Computed values

Crystal, Space group, Method, Remark, Result, experiment
AgMgF3, Pnma, HSE06 hybrid DFT, -, calculated minimum direct energy gap 4.28 eV; calculated band-gap energy (incl. SOC) 4.14 eV, -
Cu2Se (cuprous selenide), P-1, HSE06 hybrid DFT, -, calculated minimum direct energy gap 0.67 eV, "Cu2Se (fluorite, Fm-3m): band gap 1.2 eV (300 K, direct, uncertain)"
SbAs3O6, P212121, HSE06 hybrid DFT, -, calculated minimum direct energy gap 3.59 eV, -
Al3BC, P63mc, HSE06 hybrid DFT, -, calculated minimum direct energy gap 1.97 eV, -
Y3TlF10, Fm-3m, HSE06 hybrid DFT, -, calculated minimum direct energy gap 7.29 eV, -
Rb3HTe, Pm-3m, HSE06 hybrid DFT, -, calculated minimum direct energy gap 3.56 eV, -
SnCaSr, Pnma, HSE06 hybrid DFT, -, calculated minimum direct energy gap 0.64 eV; calculated band-gap energy (incl. SOC) 0.60 eV, -
MoTe2O7, P21/c, HSE06 hybrid DFT, -, calculated minimum direct energy gap 4.10 eV; calculated band-gap energy (incl. SOC) 4.02 eV, -
OsGaPdAsTe2, P21/c, rev-vdW-DF2, -, calculated minimum direct energy gap 0.41 eV, -
ordered Mg0.5Cd0.5O, R-3m, HSE06 hybrid DFT, -, calculated minimum direct energy gap 3.44 eV; ρ 6.27 g/cm3; energy above the lowest-energy combination of other phases 60 meV per atom, -
Y2NaF7, R-3m, HSE06 hybrid DFT, -, calculated minimum direct energy gap 9.39 eV, -
Sc2Mg3O6, C2/m, HSE06 hybrid DFT, -, calculated minimum direct energy gap 6.07 eV; ρ 3.61 g/cm3; energy above the lowest-energy combination of other phases 76 meV per atom, -
Zn3IO6, R3, HSE06 hybrid DFT, -, calculated minimum direct energy gap 3.20 eV; calculated band-gap energy (incl. SOC) 2.62 eV, -
SnCs2F4, I4/mmm, HSE06 hybrid DFT, -, calculated minimum direct energy gap 3.12 eV; calculated band-gap energy (incl. SOC) 3.03 eV, -
Al2SmNdO6, R32, HSE06 hybrid DFT, 4f levels left out, calculated minimum direct energy gap 6.01 eV, -
BeAg2GeO4, I-4, HSE06 hybrid DFT, -, calculated minimum direct energy gap 2.52 eV; calculated band-gap energy (incl. SOC) 2.17 eV; ρ 6.32 g/cm3; energy above the lowest-energy combination of other phases 24 meV per atom, -
AuTlS2, Cmcm, HSE06 hybrid DFT, -, calculated minimum direct energy gap 1.67 eV; calculated band-gap energy (incl. SOC) 1.17 eV; ρ 6.26 g/cm3; energy above the lowest-energy combination of other phases 52 meV per atom, -
ScMgLiTeO6, P1, HSE06 hybrid DFT, -, calculated minimum direct energy gap 5.47 eV, -
NiMgO2, R-3m, HSE06 hybrid DFT, -, calculated minimum direct energy gap 5.24 eV; ρ 5.21 g/cm3; energy above the lowest-energy combination of other phases 11 meV per atom, -
delafossite silver indium oxide, -, HSE06 hybrid DFT, -, calculated minimum direct energy gap 2.54 eV; ρ 7.14 g/cm3; energy above the lowest-energy combination of other phases -30 meV per atom, "smallest direct gap 3.0 eV (3-layer polytype, powder, diffuse reflectance)"
Hf3GeO8, I-42m, HSE06 hybrid DFT, -, calculated minimum direct energy gap 6.57 eV; calculated band-gap energy (incl. SOC) 6.36 eV, -
AgSmS2, Pnma, HSE06 hybrid DFT, 4f levels left out, calculated minimum direct energy gap 3.13 eV, -
TmLaSe3, Cmcm, HSE06 hybrid DFT, 4f levels left out, calculated minimum direct energy gap 1.65 eV; calculated band-gap energy (incl. SOC) 1.06 eV, -
Hf2ThS6, P-31m, r2SCAN+rVV10, -, calculated minimum direct energy gap 2.23 eV, -